According to PBE+D3(BJ), ScB5N6 [R32, No. 155] (pressure: 0.5 GPa) has a computed band gap E_g of 2.26 eV. According to r2SCAN+rVV10, CdSnO2 (cadmium tin oxide) [P4mm, No. 99] (pressure: 1 GPa) has a computed band gap E_g of 0.50 eV. At the GW (G₀W₀@PBE) level, WSSe [P-3m1, No. 164] (remark: doubtful) shows a computed band gap E_g of 1.20 eV. In experiments on WSSe (P3m1), the optical gap is 1.84 eV (film, 1 layer, photoluminescence band centre). At the HSE06 hybrid DFT level, PbSiS3 [R3c, No. 161] (ε = +2% along [0001], all other strain components zero) shows a computed band gap E_g of 2.21 eV.